Q: What does r2SCAN+rVV10+SOC give for neutral carbon in an interstitial position (C<sub>i</sub>) in Y-Co-Al compound Y<sub>3</sub>Co<sub>2</sub>Al<sub>9</sub> (Immm, No. 71) (28-site supercell, all Δμ = 0 relative to the elemental phases)?
A: The defect formation energy is 0.2 eV.

Q: What does PBEsol give for the (11-20) surface plane of yttrium scandium sulfide (YSc<sub>2</sub>S<sub>3</sub>) (P-3m1, No. 164) (7.4 Å thick film)?
A: The vacuum work function is 3.0 eV.

Q: What does r2SCAN give for iron cobalt nitride (FeCo<sub>3</sub>N<sub>4</sub>) (P-43m, No. 215)?
A: The density of electronic states g(E) within roughly 0.4 eV on either side of the Fermi level is 0.660 states/eV per atom.

Task: estimate the r2SCAN result for selenium on the tellurium site (Se<sub>Te</sub>) in A15 Nb<sub>3</sub>Te (6.25% Se doping).
Answer: a-axis lattice constant 5.261 Å, avg. dopant–NN distance (12 neighbors) 2.908 Å and atomic volume change ΔΩ/Ω<sub>0</sub> -0.544 %

Q: What does HSE06 give for a neutral zinc-on-niobium antisite defect (Zn<sub>Nb</sub>) in Ti-Nb-Pd-Zn compound TiNbPdZn (P4mm, No. 99) (32-site supercell)?
A: The density of electronic states g(E) within roughly 0.4 eV on either side of the Fermi level is 0.487 states/eV per atom.

Task: estimate the PBEsol result for the Ta-Nb-Al compound TaNb<sub>2</sub>Al (P4/mmm, No. 123).
Answer: enthalpy of formation -0.2 eV/atom

Task: estimate the r2SCAN result for the Hf-Zr-Ru-Rh compound HfZrRuRh (F-43m, No. 216).
Answer: density of electronic states g(E) within roughly 0.2 eV on either side of the Fermi level 0.740 states/eV per atom

Task: estimate the PBEsol result for the (110) surface of RhNiCuZn (F-43m) (4.1 Å film).
Answer: vacuum work function 4.9 eV

Task: estimate the r2SCAN+rVV10 result for a NiAs-type PdTe(10-10) slab (14.4 Å thick film).
Answer: density of electronic states g(E) within roughly 0.2 eV on either side of the Fermi level 0.462 states/eV per atom

Q: What does r2SCAN give for Cs2CuMnI3Cl3 (Fmm2)?
A: The average I nearest-neighbor distance is 2.636 Å.

Q: What does r2SCAN give for zirconium boride (Zr<sub>2</sub>B) (C2/m, No. 12)?
A: The average distance d<sub>avg</sub> from Zr to the 3 nearest atoms is 2.539 Å.

Task: estimate the PBE0-1/3 result for calcium on the tin site (Ca<sub>Sn</sub>) in alpha-SnS (Pnma, No. 62) (1 of 16 replaced).
Answer: computed maximum gap around the Fermi energy 2.355 eV and computed E<sub>LUMO</sub> − E<sub>HOMO</sub> 2.355 eV
When undoped SnS (herzenbergite, Pnma) is measured, the band gap is 1.1 eV (indirect).

Task: estimate the PET-OMat-S (machine-learned potential) result for the (11-20) surface of La2BiS (R-3m) (10.9 Å film).
Answer: surface energy 0.8 J/m2

Task: estimate the HSE06 result for the (001) surface plane of Sc3MnC3 (Cmcm) (slab thickness = 11.7 Å).
Answer: computed electronic band gap 0.0 eV

Q: What does vdW-DF-C09 give for magnesium tantalum nitride (Mg<sub>2</sub>TaN<sub>3</sub>) (C2/c, No. 15)?
A: The m<sub>e</sub>* is 0.57 mₑ.

Q: What does HISS give for Na<sub>8</sub>SbSe<sub>7</sub> (Cm, No. 8) (mid pair)?
A: The computed maximum gap around the Fermi energy is 0.698 eV and the computed E<sub>LUMO</sub> − E<sub>HOMO</sub> is 0.698 eV.

Task: estimate the DD-r2SCANH result for BaMgBiF (P4/nmm).
Answer: computed maximum gap around the Fermi energy 2.053 eV and computed E<sub>LUMO</sub> − E<sub>HOMO</sub> 2.053 eV
In the lab, it shows a band gap of 0.9 eV (LaOAgS-type (1111) tetragonal, powder, diffuse reflectance).

Task: estimate the MACE-MPA-0 (machine-learned potential) result for the (010) surface of Mn2ZrWO8 (Cmmm) (10.5 Å film) (remark: not the ground state).
Answer: surface energy 0.2 J/m2

Q: What does r2SCAN+D3(BJ) give for Ti<sub>2</sub>Sn<sub>3</sub>SSe<sub>9</sub> (Cm, No. 8)?
A: The density of electronic states g(E) within roughly 0.4 eV on either side of the Fermi level is 0.324 states/eV per atom.

Task: estimate the r2SCAN result for Ga<sub>3</sub>BN<sub>2</sub>P<sub>2</sub> (P3m1, No. 156).
Answer: a-axis lattice constant 3.341 Å, lattice constant c 11.27 Å, density ρ 4.725 g/cm^3, average nearest-neighbor distance 1.922 Å and minimum atomic pair distance r<sub>min</sub> 1.585 Å

Task: estimate the HSE06 result for calcium on the scandium site (Ca<sub>Sc</sub>) in CrB-type ScSi (1 of 14 replaced).
Answer: ΔE<sub>sub</sub> 1.4 eV

Task: estimate the PBEsol result for the Ni-Cu compound Ni<sub>3</sub>Cu<sub>7</sub> (C2/m, No. 12).
Answer: Debye temperature Θ<sub>D</sub> from the average sound velocity 403.6 K

Task: estimate the PBEsol result for the (100) surface plane of cadmium zinc telluride (Cd<sub>2</sub>ZnTe<sub>3</sub>) (C2, No. 5) (13.5 Å thick film).
Answer: computed electronic band gap 1.3 eV

Q: What does vdW-DF2 give for a neutral magnesium monovacancy (V<sub>Mg</sub>) in Ca-Mg-Ag compound Ca<sub>3</sub>MgAg<sub>2</sub> (P4/mmm, No. 123) (24-site supercell, all Δμ = 0 relative to the elemental phases) (remark: doubtful: it includes the strain energy of another functional's geometry)?
A: The defect formation energy is 0.6 eV.